rutile ruthenia, under biaxial strain of +2.4% in the (001) plane by GFN1-xTB (tight binding) => volume 10.9 Å³/atom; vs experimental value: unstrained RuO2 (P42/mnm): volume 10.46 Å³/atom (diffraction)
GaAl2As3 (P3m1) by RPBE => volume 24.3 Å³/atom
In2O (diindium monoxide) (Pn-3m) by PBEsol => volume 21.0 Å³/atom
ordered Zr2In0.5Al0.5N (P-6m2), under biaxial strain of -1% in the (0001) plane by PBEsol => volume 16.4 Å³/atom
ordered Zr0.5Ti0.5 (Pm-3m) by EAM (force field) => volume 20.2 Å³/atom
RuVC (Pmma) by PBE => volume 10.5 Å³/atom
spinel MgIn2O4 (Fd-3m), at 15 GPa by PBEsol => volume 11.8 Å³/atom
BaSi6N8 (Imm2) by PET-OMat-S (machine-learned potential) => volume 12.3 Å³/atom
cubic Laves phase Co2Ta, +2.4% [001] uniaxial strain by EAM (force field) => volume 13.1 Å³/atom; vs experimental value: unstrained Co2Ta (Fd-3m): volume 12.59 Å³/atom (diffraction)
Pb7S4Se3 (R-3m), +1.5% uniaxial strain along [0001] by PBE => volume 28.5 Å³/atom
Cr3Si (trichromium silicide) (Fm-3m), under biaxial strain of +2% in the (110) plane by MS2 (remark: doubtful) => volume 11.9 Å³/atom; vs experimental value: unstrained Cr3Si (Pm-3n): volume 11.81 Å³/atom (diffraction)
PtSr2SeO6 (C2/m) by PBE => volume 15.7 Å³/atom